{"compound": "Pt₃Ga₂As", "space_group": "Cmcm, orthorhombic", "method": "DFT (r2SCAN)", "colour CIELAB (L*)": 78, "colour CIELAB (a*)": 2, "colour CIELAB (b*)": 3, "colour CIELAB (C*)": 4}
{"compound": "HgFeCl2", "space_group": "C2/m", "method": "r2SCAN+U+rVV10", "Curie Weiss temperature [K]": 16}
{"compound": "LaPd₄As₃", "space_group": "P4/mmm, tetragonal", "method": "DFT (r2SCAN)", "colour CIELAB (L*)": 73, "colour CIELAB (a*)": 6, "colour CIELAB (b*)": 4, "colour CIELAB (C*)": 7}
{"compound": "CoNi₅Pt₆", "space_group": "Immm, orthorhombic", "method": "DFT (r2SCAN)", "plasma frequency [eV]": 6.01, "rms Fermi velocity [×10⁵ m/s]": 4.53, "resistivity times mean free path [×10⁻¹⁶ Ω m²]": 7.93, "lowest plasma frequency [eV]": 5.75, "highest plasma frequency [eV]": 6.19, "resistivity times mean free path along best axis [×10⁻¹⁶ Ω m²]": 7.43}
{"compound": "Zr₂Pt₂Zn₁₅", "space_group": "R-3m, rhombohedral", "method": "DFT (r2SCAN)", "colour CIELAB (L*)": 76, "colour CIELAB (a*)": 1, "colour CIELAB (b*)": 7, "colour CIELAB (C*)": 7}
{"compound": "La8AgAl2", "space_group": "Immm", "method": "DFT (r2SCAN)", "permittivity at 633 nm (ε1)": -12, "permittivity at 633 nm (ε2)": 24}
{"compound": "C14H18BrNO4S", "space_group": "P21", "method": "r2SCAN+rVV10", "energy above hull [meV/atom]": 213, "cohesive energy [eV/atom]": 4.63, "density [g/cm³]": 1.65}
{"compound": "V₆PdSn", "space_group": "Pm-3, cubic", "method": "DFT (r2SCAN)", "nearest neighbours (V–V) [Å]": 2.38, "nearest neighbours (V–Pd) [Å]": 2.73, "nearest neighbours (V–Sn) [Å]": 2.76}
{"compound": "La₈Ag₂Zn", "space_group": "C2/m, monoclinic", "method": "DFT (r2SCAN)", "electrons per atom (filled shells, La 5d)": 2.4, "band centre from the Fermi level (filled shells, La 5d) [eV]": -1.12, "electrons per atom (filled shells, La 4f)": 0.1, "band centre from the Fermi level (filled shells, La 4f) [eV]": -0.78, "electrons per atom (filled shells, Ag 4d)": 9.7, "band centre from the Fermi level (filled shells, Ag 4d) [eV]": -5.17}
{"compound": "Rb₂LiAl₃H₁₂", "space_group": "R-3m, rhombohedral", "method": "DFT (r2SCAN)", "electron mass (in the ab plane) [m_e]": 0.45, "electron mass (along c) [m_e]": 0.63}
{"compound": "NaCuAsO₄", "space_group": "P2₁/c, monoclinic", "method": "r2SCAN+U", "volume [Å³/atom]": 12.0, "measured": "volume 12.06 Å³/atom (293 K, diffraction)"}
{"compound": "HfTa₄W", "space_group": "C2/m, monoclinic", "method": "DFT (r2SCAN)", "states at the Fermi level per eV per atom of its element (Hf 5d)": 1.15, "states at the Fermi level per eV per atom of its element (Ta 5d)": 1.05, "states at the Fermi level per eV per atom of its element (W 5d)": 0.59}